Q: What does r²SCAN give for Sc5NiAu4 (P4/mmm)?
A: The Sc 3d electron count per atom (filled states) is 1.9, the occupied Sc 3d band centre relative to EF is -2.36 eV, the Ni 3d electron count per atom (filled states) is 8.9, the occupied Ni 3d band centre relative to EF is -1.94 eV, the Au 5d electron count per atom (filled states) is 9.6 and the occupied Au 5d band centre relative to EF is -5.25 eV.

Task: estimate the r²SCAN+rVV10 result for the 121Sb Mössbauer spectrum of RbSb4F13 (I4/m).
Answer: Sb Mössbauer isomer shift with respect to InSb -6.03 mm/s, electric quadrupole interaction parameter eQV_zz for antimony 16.44 mm/s, principal component of the electric field gradient at the antimony site -37.5 ×10²¹ V/m² and (Vxx − Vyy)/Vzz at the Sb site 0.14

Task: estimate the r²SCAN result for La₂Zn₂Ga (C2/m, no. 12).
Answer: plasma energy 2.28 eV, rms electron group velocity at EF 2.57 ×10⁵ m/s, resistivity–mean free path product (ρλ) 26.8 ×10⁻¹⁶ Ω m², min. plasma freq. 1.90 eV, highest plasma frequency ωp in any direction 2.53 eV and ρλ product along the best axis 21.0 ×10⁻¹⁶ Ω m²

Task: estimate the r²SCAN+rVV10 result for Sn₃S₂Cl₂ (C2/m, no. 12).
Answer: mean atoms-in-molecules (AIM) basin volume for Sn 22.5 Å^3, mean atoms-in-molecules (AIM) basin volume for S 29.3 Å^3 and mean atoms-in-molecules (AIM) basin volume for Cl 30.5 Å^3

Task: estimate the r²SCAN result for BaRh3In2 (P6/mmm).
Answer: stiffness matrix element C11 153 GPa, stiffness matrix element C12 52.8 GPa, stiffness matrix element C13 89.1 GPa, stiffness matrix element C33 217 GPa and stiffness matrix element C44 59.0 GPa

Q: What does r²SCAN give for MgTi₂In₄ (I4/mmm, no. 139)?
A: The mean atoms-in-molecules (AIM) basin volume for Mg is 7.1 Å^3, the mean atoms-in-molecules (AIM) basin volume for Ti is 13.4 Å^3 and the mean atoms-in-molecules (AIM) basin volume for In is 30.2 Å^3.

Task: estimate the r²SCAN result for Cu₂Cr₃HfS₈ (Pmna, no. 53).
Answer: density of states at the Fermi level with spin-orbit coupling 0.32 per eV per atom and E_coh with spin-orbit coupling 4.48 eV atom⁻¹

Q: What does r²SCAN give for YSc3Pd2 (Pmc21)?
A: The spectral reflectance R(λ) at 450 nm is 42 %, the spectral reflectance R(λ) at 550 nm is 47 %, the spectral reflectance R(λ) at 633 nm is 54 % and the spectral reflectance R(λ) at 650 nm is 55 %.

Q: What does r²SCAN+rVV10 give for EuGa₂Br₈ (C2/m, no. 12)?
A: The me* is 0.45 m_0.

Q: What does r²SCAN+rVV10 give for BaZnGeSe₄ (Ama2, no. 40)?
A: The bandgap pressure coefficient αP is -54.6 meV/GPa, the calculated ∂Eg/∂(ln V) is 1.70 eV, the calculated volume deformation potential of the minimum direct band gap is 1.56 eV and the bulk modulus −V(∂P/∂V) is 31.2 GPa.

Q: What does r²SCAN give for LaAg₂F₆ (C2/m, no. 12)?
A: The plasma energy is 1.05 eV, the rms electron group velocity at EF is 1.60 ×10⁵ m/s, the resistivity–mean free path product (ρλ) is 75.3 ×10⁻¹⁶ Ω m², the min. plasma freq. is 0.56 eV, the highest plasma frequency ωp in any direction is 1.44 eV and the ρλ product along the best axis is 42.5 ×10⁻¹⁶ Ω m².

Task: estimate the r²SCAN result for Ba₃Ag₂Al₄ (C2/m, no. 12).
Answer: stiffness matrix element C46 -1.4 GPa

Q: What does r²SCAN+rVV10 shifted to the HSE06 gap give for Cd[B(OH)₄]₂·2H₂O (P2/c, no. 13)?
A: The refractive index extrapolated to infinite wavelength is 1.56, the high-frequency dielectric constant is 2.43, the RI at 589 nm is 1.57, the birefringence in the long-wavelength limit is 0.008, the refractive-index anisotropy at 589 nm is 0.008 and the V-number is 81.

Task: estimate the r²SCAN result for Mn₂CoAl (P4mm, no. 99).
Answer: magnetization 0.37 T and electron spin polarisation at εF 55 %
Measurements on Mn2CoAl (F-43m) find a saturation moment per atom of 0.5 μB (polycrystal, 5 K, SQUID magnetometry).

Task: estimate the r²SCAN result for Sr₄Ca₈Mg (C2/m, no. 12).
Answer: avg. Bader charge (Sr) 0.90 e, avg. Bader charge (Ca) -0.13 e and avg. Bader charge (Mg) -2.55 e

Task: estimate the r²SCAN result for SrZn₂InSn (I4mm, no. 107).
Answer: formation energy -0.38 eV atom⁻¹

Q: What does r²SCAN give for Li₄RuO₅ (C2/c, no. 15)?
A: The calculated minimum direct band gap is 1.35 eV.

Q: What does r²SCAN give for LiZn₂F₅ (Cmcm, no. 63)?
A: The volume per atom is 12.1 A^3/atom.

Task: estimate the r²SCAN result for ZrCuSn₂ (P4/nmm, no. 129) (remark: metallic, and in good metals electrons carry most of the heat).
Answer: electronic part of the thermal conductivity at 300 K derived from the electrical resistivity via the W–F law 25 W m⁻¹ K⁻¹, bulk/shear modulus ratio 2.16, longitudinal sound velocity vL 4.49 km/s, transverse wave speed cT 2.40 km/s, mean sound velocity vm 2.68 km/s, Debye temperature 294 K and minimal lattice thermal conductivity (k_min) 0.70 W m⁻¹ K⁻¹

Q: What does r²SCAN+rVV10 give for C₄H₅AgN₄S₂ (P1̄, no. 2)?
A: The me* is 3.20 m_0.

Q: What does r²SCAN+rVV10 shifted to the HSE06 gap give for CsLi₂I₂Cl (Cmcm, no. 63)?
A: The refractive index extrapolated to infinite wavelength is 1.76, the high-frequency dielectric constant is 3.08, the RI at 589 nm is 1.79, the birefringence in the long-wavelength limit is 0.019, the refractive-index anisotropy at 589 nm is 0.020 and the V-number is 31.

Q: What does r²SCAN give for Li2TlInS4 (I-4)?
A: The principal component of the electric field gradient at the sulfur site is -11.7 ×10²¹ V/m², the (Vxx − Vyy)/Vzz at the S site is 0.74, the S NQCC (absolute value) is 19.6 MHz and the S NQR frequency ν_NQR (highest line) is 10.7 MHz.

Q: What does r²SCAN+rVV10 give for BaSe₂O₅ (barium diselenite) (C2/c, no. 15)?
A: The Se–O nearest-neighbor distance is 1.66 Å and the Ba–O nearest-neighbor distance is 2.81 Å.

Q: What does r²SCAN give for CaFe₄B₄ (P4₂/n, no. 86) (remark: metallic, and in good metals electrons carry most of the heat)?
A: The bulk/shear modulus ratio is 1.25, the longitudinal sound velocity vL is 7.79 km/s, the transverse wave speed cT is 4.85 km/s, the mean sound velocity vm is 5.34 km/s, the Debye temperature is 725 K and the minimal lattice thermal conductivity (k_min) is 2.0 W m⁻¹ K⁻¹.